Simulation summary

Q: What does rev-vdW-DF2 give for SnGe4STe4 (space group R3m, #160)?
A: The energy of formation is -0.2 eV per atom.

Q: What does LDA give for In4PAsSb2 (space group I-4, #82) (+0.75% (001) biaxial strain)?
A: The lattice constant a is 6.250 Å, the lattice constant c is 12.23 Å, the density is 5.624 g/cm³, the mean distance to the nearest neighbour is 2.621 Å, the shortest distance from As to its first shell of neighbours is 2.626 Å and the longest distance from As to its first shell of neighbours is 2.626 Å.

Task: estimate the SevenNet-l3i5+D3(BJ) (machine-learned potential) result for K2Au2GeSe4 (space group Fddd, #70) (remark: without LO-TO splitting).
Answer: top optical phonon 253 cm⁻¹

Q: What does PBE0@PBE give for HfSnSe4 (space group I-4) (on the lattice of HfSnS4)?
A: The computed band gap is 2.5 eV.

Task: estimate the r2SCAN result for LuBa2Cu3O6 (space group P4/mmm, #123) (-1.6% (001) biaxial strain).
Answer: mean in-plane stress, positive in tension -5.248 GPa

Q: What does optB88-vdW give for Cs4GaNbBr12 (space group R-3m, #166) (constrained to the Cs4InNbBr12 lattice)?
A: The computed smallest direct gap is 0.179 eV.

Task: estimate the PBE+D3(BJ) result for In4TeSe2S (space group P3m1, #156).
Answer: computed smallest direct gap 0.260 eV

Task: estimate the r2SCAN result for B2 potassium iodide.
Answer: hole mass (harmonic mean over directions) 0.852 m_e

Q: What does PET-MAD-S 1.6 (machine-learned potential) give for TaZrMo4 (space group F-43m, #216) (under 10 GPa)?
A: The volume is 17 Å³ per atom.

Q: What does LDA give for WAs (space group I41md, #109)?
A: The energy of formation is 0.1 eV per atom.

Task: estimate the PBEsol result for HfTaN2 (space group P-6m2, #187).
Answer: density 14.81 g/cm³, mean distance to the nearest neighbour 2.206 Å, lattice constant a 3.016 Å, lattice constant c 5.513 Å and mean distance from the Ta site to its 6 nearest neighbours 2.191 Å

Measurements on MgZn2O3 (alloy, P63mc) find a band gap of 3.99 eV (film, optical transmission).
Q: What does PBEsol give for MgZn2O3 (space group C2/m, #12) (ε_[100] = +0.8%, uniaxial)?
A: The computed band gap is 1.7 eV.

Q: What does PBE give for FeCo7 (space group Cmm2, #35)?
A: The lattice constant a is 4.982 Å, the lattice constant b is 8.137 Å, the lattice constant c is 4.318 Å, the density is 8.886 g/cm³ and the mean distance to the nearest neighbour is 2.472 Å.

Q: What does PBE give for a sheet of Bi4Te3Se3?
A: The mean electron mass is 0.10 electron masses.

Q: What does PET-MAD-S 1.6 (machine-learned potential) give for anti-CdCl2-type dicesium oxide (space group R-3m, #166) (-1.2% (0001) biaxial strain) (remark: doubtful: it relaxed to a cell whose proportions differ from the given one's by over 8%)?
A: The lowest optical phonon at the zone centre (negative if imaginary) is 52.49 cm⁻¹.

Task: estimate the SevenNet-0 (machine-learned potential) result for CdZn3Se2Te2 (space group Pm, #6) (+1.2% (001) biaxial strain).
Answer: volume 28 Å³ per atom